Computed values

compound	symmetry	case	theory	theoretical band gap E_g [eV]	experiment
ordered CsGaBr2.5Cl0.5	#1	-	HSE06	4.2	-
Bi3SbS4Br4	#1	-	HSE06+D3(BJ)	2.0	-
27R-silicon carbide	-	-	r2SCAN+D3(BJ)	2.4	SiC (4H, P63mc): band gap = 3.25 eV (298 K)
PdPtGe	#129	-	HSE06	0.0	-
Zn2Si	#225	-	HSE06	0.0	-
neodymium oxyfluoride (NdOF)	#129	-	HISS	4.4	-
LaCuAs	P63/mmc	-	LDA	0.0	-
ordered In0.25Ga0.75Te0.5S0.5	#156	-	vdW-DF3-opt1	0.0	-
ordered Zn0.5Hg0.5Se	#65	-	r2SCANh	1.0	-
aluminum trichloride (AlCl3)	#148	-	DD-RSH-CAM	9.0	-
boron nitride (BN)	#187	+1.5% uniaxial strain along [0001], other dimensions held	SCAN+rVV10	4.8	unstrained BN (P-6m2): optical gap = 6.04 eV (deep-UV cryogenic micro-photoluminescence of the exciton)
ZrAuGa	P63mc	-	SCAN+rVV10	0.0	-
RbTlPdF3Br	#6	+2% biaxial strain in the (001) plane, other dimensions held	evGW0@r2SCAN	4.7	-
ordered Zr0.5Ti0.5Se3	#6	-	HSE06+D3(BJ)	0.3	-
Na5InO4	#12	-	HSE06	2.1	-
Mg6Ir2Rh	#164	-	HSE06	0.0	-